Computed values

1. gallium tantalate (space group I4$_{1}$/amd), (110) slab, 6.8-Å-thick slab: DFT (PBEsol) ionization potential 7.61 eV
2. lithium nitride hydride (space group I4$_{1}$/a), (001) slab, 12.3-Å-thick slab: PBE0@PBE ionization potential 3.60 eV
3. Sn3GeSe8 (space group P-3m1), sheet, 1 layer: r2SCAN+D3(BJ) ionization potential 6.17 eV
4. trirutile lithium hexafluorotitanate, (001) slab, 4.5-Å-thick slab: DFT (PBEsol) ionization potential 8.42 eV
5. β-GaInO$_{3}$, (100) slab, 12.9-Å-thick slab: DFT (PBE) ionization potential 6.67 eV
6. β-Sn3N4 (space group P63/m), (0001) surface, 6.9 Å film: LAK ionization potential 6.10 eV [observed: Sn3N4 (Fd-3m): ionisation energy 5.9 eV (film)]
7. Al$_{3}$AsSb$_{2}$ (space group Imm2), (010) slab, 12.7-Å-thick slab: r2SCAN meta-GGA ionization potential 5.14 eV
8. YAl2N3 (space group P21/m), (100) surface, 16.7 Å film: r2SCAN meta-GGA ionization potential 2.84 eV
9. Al$_{2}$InP$_{3}$ (space group P3m1), (11$\bar{2}$0) slab, 6.0-Å-thick slab: DFT-LDA ionization potential 5.66 eV
10. ordered InSe$_{0.5}$S$_{0.5}$ (space group P6$_{3}$mc), isolated sheet, 2-layer-thick film: PBE+D3(BJ) (remark: doubtful) ionization potential 6.07 eV
11. c-boron nitride, (110) slab, 9.0-Å-thick slab: DFT (PBE) ionization potential 6.66 eV
12. ordered Ge$_{0.5}$Si$_{0.5}$O$_{2}$ (space group P2$_{1}$/c), (001) slab, 9.4-Å-thick slab: DFT (PBEsol) ionization potential 7.13 eV
13. In2S3 (space group R-3c), (0001) surface, 5.9 Å film: DFT (PBEsol) ionization potential 5.92 eV
14. tin disulfide, sulfur-site arsenic in a sheet, 1/24 substitution: HSE06+D3(BJ) (remark: doubtful) ionization potential 6.82 eV
15. stishovite (silica) (space group P4$_{2}$/mnm), (100) slab, 8.4-Å-thick slab: DFT-LDA ionization potential 8.78 eV [observed: SiO2 (amorphous): ionisation energy 9.4 eV]
16. yttrium niobate (space group P2$_{1}$), (100) slab, 5.1-Å-thick slab: HSE06@PBE ionization potential 7.93 eV